First-principles data

PBE0@PBE predicts that a sheet of GaSe (-0.8% biaxial strain in its plane) has a calculated Eg^dir of 3.975 eV.

rev-vdW-DF2 predicts that rhombohedral SnZnO3 in R3m has a formation enthalpy of -1.6 eV per atom.

DFT-PBEsol predicts that hexagonal InCrScC in P-6m2 has a magnetic moment per atom of 0.3 μB per atom.

GFN1-xTB (tight binding) predicts that orthorhombic SiGe in Imm2 ((100) biaxial strain, ε = -0.75%) (remark: without LO-TO splitting) has a highest optical phonon frequency at Γ of 420 cm-1. When Si0.5Ge0.5 (diamond-type random alloy, Fd-3m) is measured, the highest zone-centre phonon is 490 cm⁻¹ (film, 300 K, Raman scattering).

DFT-HSE06 predicts that tetragonal ZrHfO4 in I4_1md has a calculated bandgap energy of 5.4 eV.

rVV10 predicts that ReSSe in R3m has an average volume per atom of 20 Å^3/atom.

DFT-PBE predicts that a two-dimensional crystal of VTiO4 (under an in-plane biaxial strain of +1.6%) has a density of electronic states g(E) within roughly 0.2 eV on either side of the Fermi level of 0.590 states/eV per atom, a degree of spin polarisation around EF of 99.95 % and a largest on-site spin moment of 0.947 μ_B.

DFT-r2SCAN gives rhombohedral K2ClBr in R-3m ((0001) biaxial strain, ε = -0.5%) a calculated bandgap energy of 5.2 eV.

DFT-PBE gives rhombohedral Ge2SSe in R-3m (remark: doubtful: it includes the strain energy of another functional's geometry) a formation enthalpy of -0.2 eV per atom.

DFT-PBEsol predicts that cubic SnZrBa2O6 in Fm-3m has a formation enthalpy of -2.9 eV per atom.

DFT-PBE gives hexagonal Mo5W2N7 in P-6m2 (-2.25% (0001) biaxial strain, out-of-plane dimension fixed) a mean nearest-neighbor separation of 2.154 angstrom, a distance from molybdenum to the closest atom in its first coordination shell of 2.154 angstrom and a first-shell Mo bond distance (max.) of 2.201 angstrom.

DFT-PBEsol gives rhombohedral CoRuSi4 in R-3m (P = 3 GPa) a volumetric strain of -1.538 %.

DFT-HSE06 predicts that trigonal AlGaSb2 in P3m1 has a calculated bandgap energy of 0.9 eV.

DFT-PBEsol predicts that tetragonal Cd2SSe in P4/nmm has a calculated bandgap energy of 0.0 eV.

DFT-PBE predicts that rhombohedral AlGa2InSb4 in R3m ((11-20) biaxial strain, ε = +1%) has a lattice strain Δd/d0 of the (11-20) planes of -0.621 %.

DFT-PBEsol gives tetragonal MnHgTe2 in P-4m2 a magnetic moment per atom of 0.0 μB per atom.